1. BaGeAs2 (I-42d, no. 122): HSE06 calculated minimum direct energy gap 1.13 eV, calculated energy gap including spin-orbit interaction 0.58 eV
2. CuZnGa2Si3BN8 (Pc, no. 7): HSE06 calculated minimum direct energy gap 3.67 eV, calculated energy gap including spin-orbit interaction 3.56 eV, density 5.12 g/cm3, energy above the lowest-energy combination of other phases 106 meV/atom
3. LiLaO(O2) (P21/c): HSE06 calculated minimum direct energy gap 4.86 eV, calculated energy gap including spin-orbit interaction 4.79 eV
4. zircon-type ScVO4 (I41/amd): HSE06 calculated minimum direct energy gap 4.16 eV [measured: optical gap 3.49 eV (77 K, lowest band of the luminescence excitation spectrum)]
5. Y2Ru2O7 pyrochlore: HSE06 calculated minimum direct energy gap 1.79 eV, calculated energy gap including spin-orbit interaction 1.58 eV
6. DyIn3O6 (I212121): HSE06 (remark: 4f levels left out) calculated minimum direct energy gap 3.15 eV, calculated energy gap including spin-orbit interaction 3.12 eV
7. SrLaAlTiO6 (P4bm, no. 100): HSE06 calculated minimum direct energy gap 3.42 eV
8. AgZn2AlO4 (Pmn21, no. 31): HSE06 calculated minimum direct energy gap 2.55 eV, calculated energy gap including spin-orbit interaction 2.31 eV
9. Ga2S3 (I41md, no. 109): HSE06 calculated minimum direct energy gap 3.69 eV [measured: Ga2S3 (monoclinic, Cc): band gap 3.05 eV (single crystal, 300 K, thermoreflectance)]
10. BaB2S (P4/mmm, no. 123): r2SCAN calculated minimum direct energy gap 0.50 eV
11. Na2HgGeS4 (I-4, no. 82): HSE06 calculated minimum direct energy gap 2.94 eV, calculated energy gap including spin-orbit interaction 2.94 eV
12. Ba4CuNiTi2O12 (C2/m, no. 12): HSE06 calculated minimum direct energy gap 1.84 eV
13. LaZr3N5 (Cmcm): HSE06 calculated minimum direct energy gap 1.33 eV, calculated energy gap including spin-orbit interaction 0.99 eV
14. Rb3Hg2F7 (Cmcm, no. 63): HSE06 calculated minimum direct energy gap 3.13 eV
15. NaIn5Se8 (F-43m, no. 216): HSE06 calculated minimum direct energy gap 0.49 eV, calculated energy gap including spin-orbit interaction 0.39 eV
16. La2Mo3S12 (P-421m, no. 113): HSE06 calculated minimum direct energy gap 1.69 eV